Computed values

Q: What does PBEsol give for CaB6 in Pm-3m (on the lattice of BaB6)?
A: The shear modulus (Hill average) is 74.75 GPa, the Young's modulus (Hill average) is 183.6 GPa, the elastic constant C11 is 355.4 GPa, the elastic constant C12 is -8.73 GPa, the elastic constant C44 is 37.09 GPa and the Poisson's ratio (Hill average) is 0.228.
In experiments on unstrained CaB6 (Pm-3m), the Young's modulus is 451.11 GPa (293 K).

Task: estimate the PBEsol result for MgSc2Ge2 in P4/mbm (+2.25% shear strain between [001] and [110]).
Answer: density of states within about 0.2 eV of the Fermi level 0.348 states/eV per atom, energy relative to the unstrained cell 2.450 meV/atom and shear stress 1.849 GPa

Q: What does SevenNet-0 (machine-learned potential) give for LaScO3 in P3m1?
A: The formation energy is -3.38 eV per atom.

Q: What does r2SCAN give for cubic Co₇Al in Fm3̄m (+1.5% biaxial strain parallel to (001))?
A: The magnetic moment is 1.44 μB per atom.

Q: What does PBEsol give for a sheet of ScSbSe₃ (remark: doubtful)?
A: The electron affinity is 5.09 eV.

Q: What does PBEsol give for tetragonal Mo₄AlSn in I422?
A: The formation energy is 0.29 eV per atom.

Task: estimate the PBEsol result for tetragonal MgTaCo₄Ga₂ in P4/mmm.
Answer: density of states within about 0.2 eV of the Fermi level 0.637 states/eV per atom, spin polarisation near the Fermi level 44.60 % and largest spin moment on one atom 0.300 μB

Q: What does BEEF-vdW give for tetragonal Mg₄Au₃Sb in I4/mmm?
A: The formation energy is -0.43 eV per atom.

Q: What does BLYP give for rhombohedral Cr₃Mo₃Si₂ in R3̄ (at p = 5 GPa)?
A: The density of states within about 0.4 eV of the Fermi level is 0.671 states/eV per atom.

Task: estimate the PBEsol result for ScTaNb in P3m1.
Answer: density 9.397 g/cm³, mean distance to the nearest neighbour 2.832 Å, lattice constant a 4.743 Å, lattice constant c 2.891 Å and mean distance from the Sc site to its 14 nearest neighbours 3.077 Å

Task: estimate the TASK result for monoclinic C₂H₆Zn in P2₁/c (at p = 8 GPa).
Answer: electron effective mass 0.68 electron masses

Task: estimate the r2SCAN result for tetragonal FeCo₂InN in P4/mmm.
Answer: theoretical band gap 0.00 eV

Q: What does PBEsol give for monoclinic Ti₄Mo₃ in Cm (+1% biaxial strain parallel to (010))?
A: The density of states within about 0.2 eV of the Fermi level is 1.192 states/eV per atom, the energy relative to the unstrained cell is 2.766 meV/atom and the mean in-plane stress, positive in tension is 2.695 GPa.

Q: What does v2-sregTM give for monoclinic HfZrTiTe₆ in Cm (+1% axial strain in the [010] direction)?
A: The density of states within about 0.2 eV of the Fermi level is 0.318 states/eV per atom.

Task: estimate the HSE06 result for monoclinic wolframite-type CuWO4 in P2/c (remark: not the ground state).
Answer: volume 11.0 Å³ per atom
Measurements on CuWO4 (P-1) find a volume of 11.02 Å³/atom (diffraction).

Task: estimate the HSE06+D3 result for triclinic C₄H₁₀Se in P1 (+1% biaxial strain parallel to (010)).
Answer: theoretical band gap 4.81 eV

Q: What does MS1 give for W2Cu5Pt7Ni2 in I-42m?
A: The theoretical band gap is 0.00 eV.

Task: estimate the rev-vdW-DF2 result for triclinic SeO₂ in P1.
Answer: shear modulus (Hill average) 10.20 GPa, Young's modulus (Hill average) 26.34 GPa and Poisson's ratio (Hill average) 0.290

Q: What does LDA give for B19 Mg₀.₅Cd₀.₅?
A: The transverse speed of sound in a polycrystal is 2.279 km/s and the elastic Debye temperature is 282.9 K.

Q: What does TPSS give for cubic SrBaHfVO₆ in F4̄3m?
A: The density of states within about 0.2 eV of the Fermi level is 0.338 states/eV per atom, the spin polarisation near the Fermi level is 99.97 % and the largest spin moment on one atom is 0.928 μB.

Q: What does PET-OMat-S (machine-learned potential) give for β-ZrSi in Cmcm?
A: The volume is 17.7 Å³ per atom.
When it is measured, the volume is 17.49 Å³/atom (diffraction).

Q: What does rVV10 give for triclinic C₃H₃N₃S₃ in P1̄ (at p = 1 GPa)?
A: The lowest optical phonon at the zone centre (negative if imaginary) is 24.12 cm⁻¹.

Task: estimate the GAM result for tetragonal Ag₄WO₅ in I4/m (-1% biaxial strain parallel to (001)).
Answer: energy relative to the unstrained cell 1.205 meV/atom and mean in-plane stress, positive in tension -0.890 GPa

Q: What does r2SCAN give for rhombohedral Ti₂Co₃Ga in R3̄m (at the lattice parameters of Sc₂Co₃Ga)?
A: The mean distance to the nearest neighbour is 2.523 Å and the mean distance from the Ti site to its 16 nearest neighbours is 2.908 Å.

Q: What does HSE06+D3 give for fcc Ar in Fm3̄m (at p = 3 GPa)?
A: The theoretical smallest direct gap is 10.74 eV.
Measurements on Ar (fcc, Fm-3m) at ambient pressure find a band gap of 14.19 eV.

Task: estimate the PBEsol result for orthorhombic GdWO₄ in Cmmm.
Answer: formation energy -2.63 eV per atom

Q: What does PBEsol give for LiCd2GaSe3S in Cm (Cm order with 50% unlike pairs)?
A: The theoretical band gap is 0.80 eV.

Q: What does rev-vdW-DF2 give for rhombohedral COS in R3m (at p = 3 GPa)?
A: The lowest optical phonon at the zone centre (negative if imaginary) is 156.9 cm⁻¹.

Q: What does HSE06 give for rhombohedral ordered Cd₀.₇₅Hg₀.₂₅S in R3m?
A: The theoretical smallest direct gap is 1.473 eV and the median energy of the optical transitions is 6.490 eV.

Q: What does r2SCAN50 give for monoclinic AuNCO in Pm (at the lattice parameters of AgNCO)?
A: The theoretical band gap is 3.61 eV.

Task: estimate the r2SCAN result for Mo2GaC in P-6m2 (+0.75% shear strain between [1-100] and [11-20]).
Answer: mean Fermi velocity 3.747 10⁵ m/s, energy relative to the unstrained cell 0.234 meV/atom and shear stress 0.635 GPa

Task: estimate the r2SCAN result for cubic LiNbCoAl in F4̄3m (-1.6% axial strain in the [110] direction).
Answer: median energy of the optical transitions 2.344 eV, energy relative to the unstrained cell 2.578 meV/atom and uniaxial stress, positive in tension -4.235 GPa